Computed values

Crystal  Symmetry  Case  Functional  Result  experimental value
trigonal SnPt2S3Se3  P3m1  -0.8% (0001) biaxial strain  evGW0@r2SCAN  computed lowest direct bandgap 1.791 eV  -
triclinic C20H46N2O2Zn2  P-1  -  DD-PBE0  computed lowest direct bandgap 7.348 eV  -
ilmenite CdTiO3  R-3  6 GPa  GW (G0W0@PBE)  computed lowest direct bandgap 4.611 eV  CdTiO3 (R-3): band gap = 4.03 eV (film, 174.85 nm, UV-Vis transmission)
cubic SnHg3S4  P-43m  -  DFT (LDA)  computed lowest direct bandgap 0.951 eV  -
GeS2  I-42d  -1% biaxial strain in the (100) plane  DD-RSH-CAM  computed lowest direct bandgap 4.554 eV  -
monoclinic C14H12F4I2N2  P2_1/c  -  HSE06+D3  computed lowest direct bandgap 4.439 eV  -
trigonal Sc6AsN5  P31m  +1% (0001) biaxial strain  mBJ  computed lowest direct bandgap 2.393 eV  -
NOCl  Pnma  -  HSE06+D3  computed lowest direct bandgap 2.925 eV  -
monoclinic Bi2AsSe2  C2/m  2 GPa  HSE06+D3(BJ)  computed lowest direct bandgap 0.435 eV  -
monoclinic Cd2SnSe3S  Cm  +2.4% uniaxial strain parallel to [001]  B3PW91  computed lowest direct bandgap 2.431 eV  -
rhombohedral La2NiCdO6  R-3  -  DFT-HSE06  computed lowest direct bandgap 2.760 eV  -
rhombohedral Cu3TaS3Te  R3m  -1% uniaxial strain parallel to [1-100]  DFT-HSE06  computed lowest direct bandgap 3.122 eV; hole eff. mass (directional harmonic avg.) 0.601 mₑ; strain energy 0.491 meV atom⁻¹; uniaxial tensile stress (negative in compression) -0.512 GPa  -
orthorhombic Ba4BiI5  Immm  shear strain of +3.38% between the [010] and [001] directions  r2SCAN+rVV10  computed lowest direct bandgap 1.502 eV  -
triclinic C26H17F2NO4  P-1  -  HSE06+D3(BJ)  computed lowest direct bandgap 3.797 eV  -
Pb3Te2Br2  C2/m  +0.75% biaxial strain in the (001) plane  TASK  computed lowest direct bandgap 2.136 eV  -
chalcopyrite CuAlSe2  I-42d  +0.5% uniaxial strain parallel to [001]  DFT-r2SCAN  computed lowest direct bandgap 1.517 eV  unstrained CuAlSe2 (chalcopyrite, I-42d): band gap = 2.65 eV (110 K)
AgAuBr4  C2/m  -  SOGGA11  computed lowest direct bandgap 0.570 eV  -
ZrSe2O6  P-3m1  +3% biaxial strain in the (0001) plane, other dimensions held  DFT-r2SCAN  computed lowest direct bandgap 4.365 eV  -
cubic K2CaPbI6  Fm-3m  fixed K2CaPbBr6 cell  DSH  computed lowest direct bandgap 4.500 eV; median optical transition energy 7.556 eV  -
TiSnPtS6  P3m1  -  ωB97X  computed lowest direct bandgap 5.480 eV  -
tetragonal HgAt2  I-42d  -  HISS  computed lowest direct bandgap 1.897 eV; hole eff. mass (directional harmonic avg.) 0.461 mₑ; modulus of rigidity (Hill average) 4.20 GPa; isotropic Young's modulus in the Voigt–Reuss–Hill (VRH) scheme 10.36 GPa; elastic stiffness coefficient c11 9.26 GPa; elastic stiffness coefficient c12 2.73 GPa  -
trigonal Cd2ZnS2Se  P3m1  6 GPa  GW (G0W0@LDA)  computed lowest direct bandgap 1.230 eV  -
Mg2Ga2S5  P-3m1  -2% biaxial strain in the (0001) plane  sX-LDA  computed lowest direct bandgap 2.285 eV; strain energy 8.921 meV atom⁻¹; direction-averaged in-plane stress σip (positive for tension) -3.538 GPa  -
tetragonal BeAg2PbSe4  I-4  -  DFT-HSE06  computed lowest direct bandgap 0.630 eV  -